According to HSE06, CsUAuTe3 (Cmcm) has a largest local magnetic moment (spin contribution) of 2.113 Bohr magnetons. At the HSE06 level, TiRb$_{2}$KCl$_{6}$ (R$\bar{3}$, rhombohedral) shows a largest local magnetic moment (spin contribution) of 0.881 Bohr magnetons and an enthalpy of mixing ΔH$_{mix}$ from the R$\bar{3}$ end members K$_{3}$TiCl$_{6}$ and Rb$_{3}$TiCl$_{6}$ of -9.017 meV/atom. According to LDA, the MnSe$_{2}$O$_{5}$(001) surface (C2/c, monoclinic) (film thickness 12.7 Å) has a largest local magnetic moment (spin contribution) of 4.781 Bohr magnetons. At the PBEsol level, spinel Cr$_{2}$ZnSe$_{4}$ shows a largest local magnetic moment (spin contribution) of 2.745 Bohr magnetons. Experiment gives it an ordered moment of 3 μB (for Cr, 4.2 K). According to HISS, the SnCrO$_{4}$(100) surface (I$\bar{4}$m2, tetragonal) (film thickness 5.7 Å) has a largest local magnetic moment (spin contribution) of 2.217 Bohr magnetons. According to r²SCAN+rVV10, orthorhombic copper germanate (remark: not the ground state) has a largest local magnetic moment (spin contribution) of 0.713 Bohr magnetons. At the TM level, Sr3CaRu2O9 (P21/c) (remark: not the ground state; doubtful) shows a largest local magnetic moment (spin contribution) of 1.830 Bohr magnetons. Experimentally, Sr3CaRu2O9 (P21/c) has an ordered moment of 1.77 μB (for Ru, 1.5 K, neutron powder diffraction). According to r2SCAN, a neutral hydrogen interstitial defect in vanadium(III) fluoride (Pm$\bar{3}$m, cubic) (simulation box of 32 atoms) has a largest local magnetic moment (spin contribution) of 1.659 Bohr magnetons.